{"formula": "rhombohedral AlCo₃Si₄", "sg": "R-3m, #166", "xc": "r2SCAN, from the Fermi surface", "average plasma frequency [eV]": 4.44}
{"formula": "Ta3W2Ni4", "sg": "P4/mmm", "xc": "r2SCAN, from the Fermi surface", "average plasma frequency [eV]": 3.81}
{"formula": "cubic Co₂FeMn", "sg": "Fm-3m, #225", "xc": "r2SCAN, from the Fermi surface", "average plasma frequency [eV]": 3.20}
{"formula": "rhombohedral Al₈Lu₃Tm", "sg": "R3m, #160", "xc": "r2SCAN, from the Fermi surface", "average plasma frequency [eV]": 3.95}
{"formula": "orthorhombic CoHfSi", "sg": "Pnma, #62", "xc": "r2SCAN, from the Fermi surface", "average plasma frequency [eV]": 1.85}
{"formula": "Ta4MnAl7", "sg": "R-3m", "xc": "r2SCAN, from the Fermi surface", "average plasma frequency [eV]": 2.59}
{"formula": "LaIr2", "sg": "Fd-3m", "xc": "r2SCAN, from the Fermi surface", "average plasma frequency [eV]": 2.51}
{"formula": "TaNiAl", "sg": "Imma", "xc": "r2SCAN, from the Fermi surface", "average plasma frequency [eV]": 3.22}
{"formula": "hexagonal Cu₂LaSi", "sg": "P6₃/mmc, #194", "xc": "r2SCAN, from the Fermi surface", "average plasma frequency [eV]": 4.18}
{"formula": "hexagonal Zr₅Ge₃", "sg": "P6₃/mcm, #193", "xc": "r2SCAN, from the Fermi surface", "average plasma frequency [eV]": 2.78}
{"formula": "Ni9Si", "sg": "Cmmm", "xc": "r2SCAN, from the Fermi surface", "average plasma frequency [eV]": 4.66}
{"formula": "rhombohedral Al₃CuHfSc", "sg": "R-3m, #166", "xc": "r2SCAN, from the Fermi surface", "average plasma frequency [eV]": 3.49}
{"formula": "NiSi2", "sg": "Fm-3m", "xc": "r2SCAN, from the Fermi surface", "average plasma frequency [eV]": 5.46, "experimental value": "plasma energy = 4.6 eV (Drude fit to optical constants)"}
{"formula": "theta-Al₂Cu", "sg": "I4/mcm, #140", "xc": "r2SCAN, from the Fermi surface", "average plasma frequency [eV]": 8.73}
{"formula": "tetragonal Cu₃NiW₂Ti₃", "sg": "I4mm, #107", "xc": "r2SCAN, from the Fermi surface", "average plasma frequency [eV]": 3.49}
{"formula": "cubic Ni₆Zr₃Si₂", "sg": "Im-3m, #229", "xc": "r2SCAN, from the Fermi surface", "average plasma frequency [eV]": 2.28}